Simulation summary

RPBE predicts that indium monobismuthide (P4/nmm, #129) has a volume of 33 Å³/atom. When InBi (P4/nmm) is measured, the volume is 29.88 Å³/atom (diffraction).
MEAM (force field) predicts that the (110) face of face-centered cubic titanium (14.3 Å film) has a surface energy of 2.6 J/m2. When Ti (phase not stated) is measured, the mean surface energy is 1.7 J/m² (high temperature, printed temperature unit doubtful).
DFT-PBEsol gives the (001) face of rock-salt muriate of potash (Fm3̄m, #225) (9.4 Å film) a surface energy of 0.1 J/m2. In the lab, it shows a surface energy of 0.11 J/m² ((001) face, extrapolated to 0 K, cleavage or contact angle).
PET-OMat-S (machine-learned potential) predicts that the (100) face of umangite (Cu₃Se₂) (9.4 Å film) has a surface energy of 1.0 J/m2.
PET-OMat-S (machine-learned potential) gives the (100) face of Co₂GeSi (P2₁, #4) (13.5 Å film) a surface energy of 1.4 J/m2.
DFT-PBEsol predicts that Cl substituting for O in a sheet of VOBr (25% Cl) has a height between the outermost atoms of 5.401 Å, a mean distance from the doped site to its 4 nearest neighbours of 2.376 Å and a change in area per atom of 8.978 %.
DFT-PBEsol predicts that the (100) face of Ru₂CoAl₃ (Cmmm, #65) (4.1 Å film) has a work function of 4.7 eV.
PBE+U gives the (110) face of titanium(IV) oxide (anatase) (5.4 Å film) an ionization potential of 7.2 eV. When TiO2 (anatase, I41/amd) is measured, the ionisation energy is 7.3 eV (valence band maximum relative to vacuum).
DFT-PBEsol gives the (101̄0) face of L11 NiCu (6.4 Å film) a density of states within about 0.2 eV of the Fermi level of 1.273 states/eV per atom.
DFT-PBEsol predicts that the (112̄0) face of CaAlAs (P3m1, #156) (7.9 Å film) has a mean distance to the nearest neighbour of 2.626 Å, a distance between the film's outermost nuclei of 5.553 Å and a shortest distance between two atoms of 2.479 Å.
DFT-r2SCAN gives HfTiS₄ (P2/m, #10) (remark: doubtful: it includes the strain energy of another functional's geometry) a formation energy of -1.6 eV/atom.
PET-OMat-S (machine-learned potential) predicts that a phosphorus-on-sulfur substitution (P_S) (site 1 of 2) in Zn₃S₂Se (P2₁, #4) (1 in 8) has a substitution energy of 1.9 eV.
DFT-PBEsol predicts that BaSrSnTiO₆ (Pmmm, #47) has an electron effective mass of 0.40 m_e.
RPBE gives a sulfur-on-nitrogen substitution (S_N) (4-fold site) in BaSiN₂ (P2₁/c, #14) (1 in 16) a theoretical widest gap near the Fermi level of 2.698 eV and a theoretical gap between filled and empty levels of 0.000 eV. In experiments on undoped BaSiN2 (Cmce), the band gap is 4.1 eV (powder, diffuse reflectance).
DFT-r2SCAN predicts that the (100) face of YCuAsP (P4/nmm, #129) (7.6 Å film) (remark: doubtful: it includes the strain energy of another functional's geometry) has a surface energy of 1.3 J/m2.
DFT-r2SCAN gives the (112̄0) face of columbium carbide (P6₃/mmc, #194) (7.8 Å film) a work function of 3.7 eV. In experiments on NbC (Fm-3m), the work function is 3.8 eV.
HSE06@PBE gives a two-dimensional crystal of Sn₄S₅Se₃ (P3m1, #156) (1 layer) (remark: doubtful) an ionization potential of 6.6 eV.
DFT-r2SCAN predicts that rock-salt RbBr (Fm-3m) has a theoretical smallest direct gap of 4.978 eV. Measurements on RbBr (Fm-3m) find an optical gap of 6.6 eV (lowest absorption peak).
AM05 predicts that the (001) surface of B20 MnSi (P213) (8.9 Å film) (remark: doubtful: it includes the strain energy of another functional's geometry) has a surface energy of 2.6 J/m2.
PET-OMAD-S (machine-learned potential) predicts that an aluminum-on-silicon substitution (Al_Si) (next to 4 Si) in SiSn (P3m1, #156) (1 in 12) has a substitution energy of -0.2 eV.
DFT-r2SCAN predicts that a neutral Ru vacancy in MoRu (P-6m2) (36-atom cell) has a density of states within about 0.4 eV of the Fermi level of 0.921 states/eV per atom.
DFT-PBE gives the (100) face of MnFePdNi (Ama2, #40) (8.6 Å film) a magnetic moment of 2.0 μB/atom.
r²SCAN+rVV10 predicts that the (100) face of zirconium titanate (Pmma, #51) (9.7 Å film) has an ionization potential of 6.7 eV.
TPSS predicts that a neutral palladium vacancy (V_Pd) in Fe₂PtPd (I4/mmm, #139) (32-atom cell) has a density of states within about 0.4 eV of the Fermi level of 0.722 states/eV per atom, a spin polarisation near the Fermi level of -52.56 %, a net spin moment of the cell of 53.05 μB and a largest spin moment on one atom of 2.963 μB.
DFT-PBEsol predicts that the (11-20) surface of Ga3As2Sb (P3m1) (8.2 Å film) has an electron affinity of 4.0 eV.
DFT (LDA) predicts that the (112̄0) face of MgZnO₂ (P3m1, #156) (9.8 Å film) (remark: doubtful: it includes the strain energy of another functional's geometry) has a surface energy of 1.5 J/m2.
PET-MAD-S 1.6+D3(BJ) (machine-learned potential) predicts that Hg₄Te₃Se (P4̄3m, #215) has a shear modulus (Hill average) of 11.00 GPa, a Young's modulus (Hill average) of 30.38 GPa, a highest zone-centre vibration of the computed cell of 154.0 cm⁻¹, an energy of mixing from HgTe and HgSe in the F-43m structure of 7.173 meV/atom, a Poisson's ratio (Hill average) of 0.381 and a longitudinal speed of sound in a polycrystal of 2.697 km/s.
DFT-HSE06 gives the (010) face of La₃LuO₆ (Cm, #8) (7.7 Å film) an electron affinity of 1.0 eV.
MACE-MPA-0 (machine-learned potential) predicts that a neutral cesium vacancy (V_Cs) in Cs₂CdPbF₆ (Fm3̄m, #225) (40-atom cell, from the pure elements) has a formation energy of 3.5 eV.
DFT-PBEsol gives Co₂PdNi (R3̄m, #166) a formation energy of 0.1 eV/atom.
revPBE predicts that the (11-20) surface of AlTaCSi (R3m) (9.2 Å film) has a density of states within about 0.2 eV of the Fermi level of 0.325 states/eV per atom.
vdW-DF predicts that fcc scandium has a density of states within about 0.4 eV of the Fermi level of 1.914 states/eV per atom.